Compound	Space group	Case	Theory	Remark	Result	lab value
lonsdaleite (C)	-	-	PBEsol+D3	-	calculated band gap 3.4 eV	C (diamond, Fd-3m): band gap = 5.45 eV
cubic SrGeBr6	No. 225	-	r2SCAN-L	-	average volume per atom 42 Å³ per atom	-
Ni5Si	P-62m	-	MACE-MPA-0 (machine-learned potential)	without LO-TO splitting	ω_max(Γ) 308 cm^-1	-
tetragonal ordered LaPd2As1.5Sb0.5	No. 115	-	DFT (r2SCAN)	-	crystal density 8.493 g/cm^3; mean distance to the closest neighbouring atom 2.687 angstrom; a 4.460 angstrom; lattice constant c 10.32 angstrom; ⟨dNN⟩ (La site, 18-fold coordination) 3.458 angstrom	-
monoclinic Pb3Be3S2Se4	No. 8	-	hybrid DFT (HSE06)	-	calculated band gap 1.6 eV	-
HfAlN	P4/nmm	-	DFT-PBEsol	-	average volume per atom 13 Å³ per atom	-
tetragonal Pt4Ni3Sn	No. 139	no spin	DFT-PBEsol	-	average volume per atom 14 Å³ per atom	-
C40 TiSi2	-	-	PET-OMAD-S (machine-learned potential)	-	average volume per atom 14 Å³ per atom	TiSi2 (Fddd): volume = 14.14 Å³/atom (diffraction)
rhombohedral Rh2CoPtAl4	No. 166	+2% biaxial strain in the (0001) plane, other dimensions held	hybrid DFT (HSE06)	-	calculated band gap 0.0 eV	-
rhombohedral CrBiSe2	No. 166	-	DFT-PBEsol	-	calculated band gap 0.0 eV	-
orthorhombic FeB	No. 63	+1% uniaxial strain along [010]	TPSS	doubtful	average volume per atom 8 Å³ per atom	unstrained FeB (Pnma): volume = 8.23 Å³/atom (300 K, diffraction)
cubic MnCo2In	No. 225	-	DFT-PBEsol	-	ΘD (elastic) 393.6 K	-
orthorhombic Ba4SbTe2I	No. 67	-	DFT-PBEsol	doubtful: it relaxed to a cell whose proportions differ from the given one's by over 8%	formation energy -1.6 eV/atom	-
SrMnWO6	P312	-	DFT-PBEsol	-	Hill shear modulus 46.67 GPa; Hill Young's modulus EH 122.2 GPa; elastic constant C11 228.3 GPa; elastic constant C12 106.0 GPa; elastic constant C13 63.74 GPa; elastic constant C33 116.0 GPa	-
orthorhombic K2PtI3Br	No. 38	-	DFT (LDA)	-	formation energy -1.3 eV/atom	-
tetragonal Pt12Ni2Ru	No. 87	-	DFT-PBEsol	-	D(E) averaged from about 0.4 eV below to about 0.4 eV above EF 1.501 states/eV per atom; spin polarisation in the vicinity of the Fermi level -9.05 %; highest spin moment of any atom 0.559 Bohr magnetons	-